Calculated properties

NaHS (R3m), P substituting for S, 1 in 12
functional: PBEsol
substitution energy E_sub: 2.79 eV

1T-hafnium disulfide (P-3m1, No. 164), Sr substitutional on Hf, 1 out of 9
functional: HSE06
theoretical width of the largest electronic gap close to E_F: 1.844 eV
theoretical E_gap (HOMO-LUMO): 0.000 eV
measured: undoped HfS2 (1T, CdI2-type, P-3m1): band gap 1.99 eV (300 K, optical absorption)

Li2SnS2O (P1, No. 1)
functional: PBEsol
mean interatomic distance between sulfur and its 4 nearest neighbouring atoms: 2.439 Å

Ca2AuGa (P4/mmm), (110) surface, 5.0 Å film
functional: r2SCAN
remark: doubtful
average DOS within approximately ±0.2 eV of the Fermi level: 0.456 states/eV per atom

V3W3Mo2 (Immm, No. 71), (0 1 0) slab, 6.5 Å thick film
functional: r2SCAN
theoretical energy band gap: 0.00 eV

Sc4InBiN2 (P-6m2, No. 187)
functional: TM
average DOS within approximately ±0.2 eV of the Fermi level: 0.495 states/eV per atom

Rb2VMnF6 (Fm-3m, No. 225)
functional: r2SCAN
lattice parameter a: 8.402 Å

Pb5Se3Te2 (Immm, No. 71), (0 1 0) slab, 6.3 Å thick film
functional: r2SCAN
electron affinity χ: 3.20 eV